| Compound | Symmetry | System | Method | Remark | Result | measured |
|---|---|---|---|---|---|---|
| (10-11)-oriented Hf₅Sn₃ surface | P6₃/mcm | - | DFT (r2SCAN) | - | surface energy 1.71 J/m2 | - |
| LiNi₃AlO₅ | C2/m | - | Boltzmann equation in r2SCAN+U | - | share of the lattice thermal conductivity that is tunnelling between modes at 300 K by the Boltzmann equation in r2SCAN+U 7.00 %; mean width of the phonons, as a share of their frequency, at 300 K by the Boltzmann equation in r2SCAN+U 1.90 % | - |
| (131)-oriented La₂GeSi₂ surface | Cmcm | - | DFT (r2SCAN) | - | work function 3.40 eV | - |
| V₃S | I-42m | - | DFT (r2SCAN) | - | resistivity at 300 K of a square wire 8 nm wide in r2SCAN, with any correction for spin-orbit coupling 140.1 μΩ cm; Drude lifetime of the electrons at 300 K in r2SCAN, with any correction for spin-orbit coupling 6.9 fs; phonon-limited resistivity at 77 K by Ziman's formula in r2SCAN, with any correction for spin-orbit coupling 19.51 μΩ cm; plasma energy in r2SCAN, with any correction for spin-orbit coupling 1.95 eV; rise of the phonon-limited resistivity with temperature at 300 K in r2SCAN, with any correction for spin-orbit coupling 0.392 % per K; ratio of the highest to the lowest resistivity by direction 1.91 | - |
| Ag₂CdSiTe₃S | P1 | - | HSE06+D3 | - | theoretical least direct gap 1.78 eV; theoretical band gap with spin-orbit coupling 1.64 eV; density 5.81 g/cm³; energy above competing phases 60 meV/atom | - |
| (10-14)-oriented corundum-type In₂O₃ surface | - | - | r2SCAN+rVV10 | - | surface energy 1.72 J/m2 | - |
| Zr₃TaC₂N₂ | R-3m | - | DFT (r2SCAN) | - | logarithmic mean energy of the phonons that couple in r2SCAN 30.1 meV; London penetration depth without defects in r2SCAN 38 nm; coherence length without defects in r2SCAN 82 nm; spread of the superconducting gap over the Fermi surface in r2SCAN 41 %; product of λ and the phonons' mean square energy in r2SCAN 1208 meV² | - |
| YNiB₄ | I4/mmm | - | DFT (r2SCAN) | - | volume 10.0 Å³/atom | - |
| Li₂BaPb₃ | P6/mmm | - | DFT (PBEsol) | - | net moment 0.00 μB/atom | - |
| Ca₃ZnAl | Cmcm | - | DFT (r2SCAN) | - | ratio of the second-greatest to the greatest of the three principal plasma energies 0.78; share of sunlight that a flat surface absorbs 31 %; plasmonic quality −ε1/ε2 at 1550 nm 0.57; reflectance at 1550 nm 78 %; contrast of the reflectance between polarisations at 1550 nm 8 points | - |
| LiTiO₂ | I4₁/amd | - | DFT (r2SCAN) | - | density 4.18 g/cm³; energy above competing phases -18 meV/atom; cohesive energy 5.86 eV/atom; states at Fermi level 0.26 per eV per atom | LiTiO2 (Fm-3m): density 3.8 g/cm³ (powder, cubic, disordered Li and Ti) |
| Be2Ge2As3P | C2 | - | hybrid DFT (HSE06) | - | theoretical least direct gap 1.69 eV; density 4.55 g/cm³; energy above competing phases 4 meV/atom | - |
| HfFeSi | Pnma | - | DFT (r2SCAN) | - | bulk modulus 165 GPa | - |
| kappa-Ga₂O₃ | Pna2₁ | - | DFT (r2SCAN) | - | theoretical least direct gap 3.16 eV | smallest direct gap 4.9 eV (ε (κ)) |
| (001)-oriented WNi₂ surface | Immm | no spin | DFT (r2SCAN) | - | work function 5.21 eV | - |
| T′-La₂CuO₄ | - | - | Meep, on r2SCAN | - | contrast of the mask's dense lines 100 %; mask's difference in best focus between two pitches 14.4 nm | - |
| Li₁₂ZnNb₁₄O₄₂ | P1 | - | DFT (r2SCAN) | - | static permittivity 35.6 | - |
| (0001)-oriented Hf₄C₃O surface | R-3m | - | DFT (r2SCAN) | - | work function 4.29 eV | - |
| Sc2Ru5B4 | Pbam | - | DFT (r2SCAN) | - | volume 11.5 Å³/atom | - |
| KErTe₂ | R-3m | - | r2SCAN+rVV10 | - | volume 34.2 Å³/atom | volume 34.06 Å³/atom (diffraction) |
| MnGe₂Se₄ | Pnma | - | DFT (r2SCAN) | - | volume 25.5 Å³/atom | - |
| zincospiroffite (Zn₂Te₃O₈) | - | - | DFT (r2SCAN) | - | volume 14.8 Å³/atom | volume 14.82 Å³/atom (diffraction) |
| Na₂NdP₅O₁₅ | Cc | - | DFT (r2SCAN) | 4f moments left out | net moment 0.00 μB/atom | - |
| Hf₃BeN | Cmcm | - | DFT (r2SCAN) | - | root-mean-square Fermi velocity 3.57 10⁵ m/s; plasma frequency along a 5.20 eV; plasma frequency along b 2.63 eV; plasma frequency along c 2.89 eV | - |
| CoIn2Si2 | C2/m | - | DFT (r2SCAN) | - | density 6.60 g/cm³; energy above competing phases 353 meV/atom; cohesive energy 3.66 eV/atom; states at Fermi level 0.48 per eV per atom | - |
| (110)-oriented Pd₄GeSb surface | Pnma | - | DFT (r2SCAN) | - | work function 4.63 eV | - |
| Ni₄Si | Cmmm | - | DFT (r2SCAN) | - | energy of formation -0.32 eV/atom | - |
| Hg₂CdSe₃ | Imm2 | temperature: 300, grain: 20 | Boltzmann equation in r2SCAN | without scattering by electrons | mean lattice thermal conductivity at 300 K by the Boltzmann equation in r2SCAN 0.61 W/(m K); lattice thermal conductivity in its worst direction at 300 K by the Boltzmann equation in r2SCAN 0.54 W/(m K); ratio of the best direction's lattice thermal conductivity to the worst's at 300 K by the Boltzmann equation in r2SCAN 1.28; mean lattice thermal conductivity in r2SCAN at 300 K in grains of 20 nm 0.373 W/(m K) | - |
| ZrGeO₃ | R-3 | - | AMSET without the carriers' screening of phonons (r2SCAN's bands fitted to HSE06's, with spin-orbit coupling) | - | share of polar phonons in the pure crystal's scattering of holes at 900 K 99 %; ratio of the best axis's peak power factor with holes at 900 K by AMSET to the worst axis's at that doping 1.7; peak power factor with holes at 900 K by AMSET along the best axis 2.6 μW/(cm K²); conductivity with 10¹⁹ holes per cm³ at 900 K by AMSET 6 S/cm; mobility with 10¹⁹ holes per cm³ at 900 K by AMSET 4 cm²/(V s) | - |
| wilkmanite (Ni₃Se₄) | C2/m | - | DFT (r2SCAN) | - | energy of formation -0.33 eV/atom | - |
| Ba₂In₂Sb₃ | C2/m | - | DFT (r2SCAN) | - | spin polarisation of the current, negative for the minority spin 0.00 %; lowest plasma frequency of any direction 0.67 eV; highest plasma frequency of any direction 1.95 eV; resistivity times mean free path 101.6 10⁻¹⁶ Ω m²; resistivity times mean free path, along the best axis 60.6 10⁻¹⁶ Ω m²; resistivity times mean free path, along the worst axis 379.2 10⁻¹⁶ Ω m² | - |
| GeSiS4 | I-4 | - | r2SCAN+rVV10 | - | energy of formation -0.58 eV/atom | - |